We ran DD-r2SCANH on BaMg2Si2O7 (space group C2/c) (+1% uniaxial strain along [100]) and found that its calculated band gap is 8.56 eV.
When LiCd2GaS4 (space group I-4) (+4.5% biaxial strain in the (001) plane) is calculated with PBEsol, the electron effective mass is 0.19 m_e.
When InGaPAs (space group Cm) (+2% uniaxial strain along [001]) is calculated with MACE-MPA-0 (machine-learned potential), the volume is 25.4 Å³/atom.
When Sr₂Cu₂MgO₂Se₂ (space group I4/mmm, no. 139) (at 16 GPa) is calculated with HSE06+BSE, the binding energy of the lowest direct exciton is 0.299 eV and the refractive index at 589 nm with excitons is 2.651.
When B20-type MnGe (-1.5% uniaxial strain along [001]) is calculated with MACE-MPA-0 (machine-learned potential), the energy relative to the unstrained cell is 1.929 meV/atom and the uniaxial stress, positive in tension is -3.078 GPa.
We ran AM05 on cubic Laves phase ZrFe₂ (-1.5% biaxial strain in the (001) plane, other dimensions held) and found that its magnetic moment is 0.94 μB/atom. As measured, unstrained ZrFe2 (C15, Fd-3m) has a saturation moment per atom of 1.07 μB.
When PtS₂F₂ (space group C2/m, no. 12) is calculated with optB88-vdW, the volume is 19.1 Å³/atom.
We ran HSE06+BSE on high-temperature BaSiO₃ (-3.6% biaxial strain in the (100) plane, other dimensions held) and found that its refractive index at 589 nm with excitons is 1.806. Experiment gives unstrained BaSiO3 (P212121) a refractive index of 1.67.
We ran HSEsol on GeSe (space group P6₃mc, no. 186) and found that its calculated smallest direct gap is 1.629 eV. In the lab, GeSe (Pnma) shows a smallest direct gap of 1.15 eV (single crystal, room-temperature absorption).
When Na₂SnI₄ (space group Cmmm, no. 65) is calculated with LDA, the lowest optical phonon at the zone centre (negative if imaginary) is 33.96 cm⁻¹.
When AgCu (space group P4/mmm, no. 123) (+2% uniaxial strain along [100], other dimensions held) is calculated with BEEF-vdW (remark: doubtful), the mean Fermi velocity is 11.68 10⁵ m/s.
When In₈Al (space group I4/mmm, no. 139) is calculated with PBEsol, the lattice constant a is 10.11 Å, the lattice constant c is 4.342 Å, the density is 7.080 g/cm³ and the mean distance to the nearest neighbour is 3.184 Å.
When CaTiPb₂O₆ (space group P4mm, no. 99) (+1.5% biaxial strain in the (001) plane, other dimensions held) is calculated with PBEsol, the calculated smallest direct gap is 1.668 eV.
We ran PBEsol on Ta₂Co₃Si (space group P6₃/mmc, no. 194) and found that its volume is 12.4 Å³/atom.
We ran MACE-MPA-0 (machine-learned potential) on TaPt₆Ni₂ (space group C2/m, no. 12) and found that its lowest optical phonon at the zone centre (negative if imaginary) is 63.62 cm⁻¹.
When CdSnGePAs (space group P1, no. 1) is calculated with PBEsol, the density of states within about 0.2 eV of the Fermi level is 0.099 states/eV per atom, the shear modulus (Hill average) is 25.48 GPa, the Young's modulus (Hill average) is 66.79 GPa, the Poisson's ratio (Hill average) is 0.311, the longitudinal speed of sound in a polycrystal is 4.007 km/s and the transverse speed of sound in a polycrystal is 2.100 km/s.
We ran PBEsol on Fe₂Si (space group P-3m1, no. 164) (+1.6% uniaxial strain along [0001], other dimensions held) and found that its mean distance to the nearest neighbour is 2.366 Å, its shortest distance from Fe to its first shell of neighbours is 2.347 Å and its longest distance from Fe to its first shell of neighbours is 2.442 Å.
We ran r2SCAN on CsMgAlP₂ (space group C2/m, no. 12) (on the lattice of CsCdAlP2) and found that its calculated smallest direct gap is 1.991 eV.
We ran rev-vdW-DF2 on HfRuCl₆ (space group P-31m, no. 162) and found that its formation energy is -1.45 eV/atom.
When C26H17F2NO4 (space group P-1) (at 2 GPa) is calculated with HSE06+D3(BJ) (remark: doubtful: the cell isn't fully relaxed), the lowest optical phonon at the zone centre (negative if imaginary) is 36.60 cm⁻¹.
When CsNaMgPb (space group Ama2, no. 40) is calculated with r2SCAN, the formation energy is -0.15 eV/atom.
When CrFeIr2 (space group Pmmm) is calculated with TM (remark: doubtful: it relaxed to a cell whose proportions differ from the given one's by over 8%), the density of states within about 0.2 eV of the Fermi level is 0.890 states/eV per atom, the mean Fermi velocity is 3.464 10⁵ m/s, the spin polarisation near the Fermi level is -9.44 % and the largest spin moment on one atom is 2.640 μB.
When HfTa₄Mo (space group Amm2, no. 38) is calculated with r2SCAN, the density is 15.21 g/cm³, the mean distance to the nearest neighbour is 2.792 Å, the lattice constant a is 4.716 Å, the lattice constant b is 3.292 Å, the lattice constant c is 14.04 Å and the mean distance from the Hf site to its 8 nearest neighbours is 2.893 Å.
When Rb₃NbSe₂Te₂ (space group Fmm2, no. 42) is calculated with PBEsol+D3(BJ), the electron effective mass is 0.92 m_e.
We ran HSE06 on CdSnCl6 (space group R-3) and found that its calculated band gap is 3.29 eV.
We ran PBEsol on Sr₄Al₅Si (space group Amm2, no. 38) and found that its formation energy is -0.25 eV/atom.
We ran optB88-vdW on MnFePd₂Ni₄ (space group P4/mmm, no. 123) and found that its calculated band gap is 0.00 eV.
We ran PBEsol on Zr₄Co₃NiSi₄ (space group I-42m, no. 121) (+0.5% biaxial strain in the (001) plane) and found that its density of states within about 0.4 eV of the Fermi level is 1.155 states/eV per atom, its energy relative to the unstrained cell is 0.597 meV/atom and its mean in-plane stress, positive in tension is 1.360 GPa.
We ran OFR2 on TaAu₅ (space group P4/mmm, no. 123) and found that its volume is 17.1 Å³/atom.
We ran r2SCAN on SrCaPd₂Sn₄Si₂ (space group C2, no. 5) and found that its volume is 23.6 Å³/atom.
When WMoIr₂Ru₄ (space group Amm2, no. 38) is calculated with PET-OMat-S (machine-learned potential), the volume is 14.4 Å³/atom.
We ran SevenNet-l3i5+D3(BJ) (machine-learned potential) on LiAlTiSe₄ (space group I-4, no. 82) and found that its shear modulus (Hill average) is 11.32 GPa, its Young's modulus (Hill average) is 30.05 GPa, its elastic constant C11 is 37.86 GPa, its elastic constant C12 is 18.89 GPa, its elastic constant C13 is 27.29 GPa and its elastic constant C33 is 42.94 GPa.